Formula; Symmetry; Case; Method; Remark; Result; experimental value
GeSn (11-20) surface; R-3m; hydrogen-terminated film, 4.3 Å thick; r²SCAN; doubtful: it includes the strain energy of another functional's geometry; surface energy referenced to the bulk and molecular H2 0.297 J m-2; -
ReSe4W; Cm; free-standing 2D crystal, 3L; PBE+D3(BJ); -; electronic DOS in a window of about ±0.2 eV centered on the Fermi energy 0.380 states/eV per atom; -
AlInN2 (11-20) surface; R-3m; 6.2 Å slab; r2SCAN+D4; -; surface energy 2.11 J m-2; -
Cd2O6Sn3Zn; Cm; -; DFT-LDA; -; effective mass of electrons 0.19 m_0; -
WMoSe2Te2; P-6m2; neutral Te-on-Se antisite, 24-atom cell, from the pure elements; GGA-PBEsol; doubtful: it includes the strain energy of another functional's geometry; E_f 0.49 eV; -
PdTa2S3Se3; Cm; sheet, 2 layers; PBE+D3(BJ); -; electronic DOS in a window of about ±0.2 eV centered on the Fermi energy 0.145 states/eV per atom; -
GeMoSi (110) surface; I4mm; 9.2 Å slab; GGA-PBEsol; -; WF 4.32 eV; -
SnPbTe2; R-3m; I substituting for Te, 1 in 14; GGA-PBEsol; -; substitutional energy 0.10 eV; -
WP2; C2/m; (100) surface, 14.8 Å film; GGA-PBEsol; -; electronic DOS in a window of about ±0.2 eV centered on the Fermi energy 0.419 states/eV per atom; -
Co2Hf3Si3; Cmcm; Ti at the Hf position (15-fold site), 8.33% Ti-doped; GGA-PBEsol; -; electronic DOS in a window of about ±0.4 eV centered on the Fermi energy 0.731 states/eV per atom; -
AgLi3; Fm-3m; -; GGA-PBEsol; -; "density 3.259 g/cm^3; ⟨d_NN⟩ 2.772 Å; unit-cell edge length a 6.401 Å; average distance d_avg from Li to the 8 nearest atoms 2.772 Å; average distance d_avg from Ag to the 8 nearest atoms 2.772 Å"; a = 6.515 Å (X-ray powder diffraction)
Si2TiZr; P21/m; -; PET-MAD-S 1.6 (machine-learned potential); -; wavenumber of the lowest-lying optical phonon at the Brillouin zone centre (negative if imaginary) 155.4 cm-1; -